crystal	symmetry	system	functional	remark	result	observed
Sc2SbS	P63/mmc	spin-orbit: if heavy	Ziman's formula (on r2SCAN's electron-phonon coupling, with PBEsol's spin-orbit correction)	-	r2SCAN phonon-limited temperature coefficient of resistivity α at room temperature with any correction for spin-orbit coupling 0.377 % per K	-
lanthanum silver zinc arsenide (LaAgZnAs2)	P3m1	bands: hse06, direction: fastest, kelvin: 300, field: 100, length: 50, mass: 0.4	ensemble Monte Carlo (on r2SCAN's valleys corrected by HSE06, with an input set by hand)	with an input chosen by hand, with imaginary phonons left out, with the atoms held under strain	longitudinal electron mobility (∥ E, Monte Carlo) 180 cm2/V·s	-
copper oxide (Cu3O2)	R-3m	-	DFT (r2SCAN)	-	largest atomic magnetic moment 0.25 μB; spontaneous magnetization 0.18 T; absolute spin polarisation at the Fermi level 16 %; energy of the lowest non-ferromagnetic order relative to the ferromagnetic state 13 meV per magnetic atom	-
intermetallic Rh7Pd6	R-3m	-	DFT (r2SCAN)	-	volume per atom 15.2 Å^3/atom	-
yttrium gallium oxide (Y4Ga2O)	P21/m	(11-1)-oriented surface	DFT-PBEsol	-	surface energy per unit area 1.16 J m-2	-
zincospiroffite (Zn2Te3O8)	-	temperature: 300, mass of: Zn, mass: 24.3	Boltzmann equation in r2SCAN, with Zn's mass set to 24.3	-	directionally averaged κ_L at room temperature from the r2SCAN phonon BTE with one element's mass altered 2.06 W/m-K; maximum directional κ_L at room temperature from the r2SCAN phonon Boltzmann transport equation with one element's mass modified 2.55 W/m-K; lattice thermal conductivity along the least conductive direction at room temperature (BTE, r2SCAN, one element's atomic mass modified) 1.80 W/m-K; lattice thermal conductivity anisotropy κ_max/κ_min at room temperature with one element's mass changed (BTE, r2SCAN) 1.42; isotopically pure average lattice thermal conductivity at room temperature (r2SCAN, BTE, one element's mass changed) 2.07 W/m-K; mean fractional linewidth ⟨Γ/ω⟩ at room temperature from the phonon BTE (r2SCAN, one element assigned a different mass) 3.73 %	-
V6SiAs	Pm-3	-	DFT (r2SCAN)	-	ΔH_f -0.53 eV/atom	-
Ba12In3O4	Im-3	-	r2SCAN+rVV10	-	energy width of the hyperbolic regime 0.00 eV; chroma C* 1; lightness index L* 68.1; a* (redness/greenness) -1; CIELAB yellow-blue coordinate b* 0.0; minimum ħω_p over polarizations 1.71 eV	-
scandium hafnium nitride (Sc2Hf3N4)	C2/m	-	DFT (r2SCAN)	-	ΔH_f -1.83 eV/atom	-
Gd4Te7	P-4m2	-	Boltzmann equation in r2SCAN+rVV10	without scattering by electrons or spins; metallic, and in good metals electrons carry most of the heat; the lattice part leaves out scattering by electrons, so may be too high	anisotropy factor κ_lat(max)/κ_lat(min) at room temperature from the BTE with the r2SCAN meta-GGA 1.92; lattice thermal conductivity along the least conductive direction at room temperature (BTE, r2SCAN) 1.73 W/m-K; average lattice thermal conductivity at room temperature (r2SCAN+rVV10) 2.79 W/m-K	-
intermetallic In2Ga	I4/mcm	(110)-oriented surface	r2SCAN+rVV10	-	surface energy per unit area 0.57 J m-2	-
gallium aluminum nitride (Ga2AlN3)	Cmc21	-	r2SCANh	-	theoretical lowest direct bandgap 3.98 eV; theoretical energy gap including spin-orbit interaction 3.98 eV; ρ 5.26 g/cm³; energy above the convex hull of competing phases 1 meV/atom	Ga2AlN3 (alloy, P63mc): band gap = 4.09 eV (film, photoluminescence peak)
CdZn3S4	P-43m	-	HSE06+D3	-	theoretical band gap 3.04 eV	Cd0.25Zn0.75S (alloy, P63mc): band gap = 3.2 eV (film, optical absorption)
Bi2OSe2	P4/nmm	-	r2SCAN+rVV10	-	magnetic moment 0.00 μ_B/atom	-
HgAg2SiSeS3	Cm	gap: own, wavelength: 589, thickness: 500	DFT (r2SCAN)	-	theoretical absorption onset offset E_onset − E_g 0.27 eV; theoretical Kane energy parameter of the lowest vertical band-to-band transition 1.02 eV; refractive index n (λ = 589 nm) 2.86; optical birefringence at 589 nm 0.149	-
Zr3In2N	P4132	-	DFT (r2SCAN)	-	shear modulus G 76 GPa; E-modulus 193 GPa	-
intermetallic LiTiGa6	P4/mmm	(001)-oriented surface	DFT (r2SCAN)	-	surface energy per unit area 0.48 J m-2	-
AuAsS	Pca21	-	r2SCAN, static, by perturbation theory	-	maximum co-polarised NLO coefficient d in the static limit 137.14 pm/V; powder-averaged static SHG coefficient 60.53 pm/V	-
terbium aluminum germanide (Tb2AlGe3)	Pnma	-	DFT (r2SCAN)	-	ΔH_f -0.73 eV/atom	-
magnesium nickel oxide (MgNi4O8)	R-3m	-	r2SCAN+DMFT at 600 K with no U on the anions, paramagnetic, at long wavelengths	-	long-wavelength refractive index from DMFT 3.057	-
LiLuO2	I41/amd	temperature: 300, mass of: Li, mass: 23.0	Boltzmann equation in PET-MAD, on a structure that the potential relaxed and DFT didn't, with Li's mass set to 23	-	average phonon linewidth-to-frequency ratio at room temperature from the Boltzmann transport equation using a machine-learned potential with the mass of one element altered 26.08 %	-
CrP2O7	P21	-	DFT (r2SCAN)	-	largest atomic magnetic moment 1.71 μB; spontaneous magnetization 0.19 T; energy of the lowest non-ferromagnetic order relative to the ferromagnetic state 5 meV per magnetic atom	-
indium telluride (In7Te10)	R32	-	r2SCAN+rVV10	-	shear modulus G 12 GPa; E-modulus 30 GPa	-
thallium iron molybdenum oxide (TlFeMo2O8)	P-3	-	r2SCAN+U	-	shear modulus G 18 GPa; E-modulus 39 GPa	-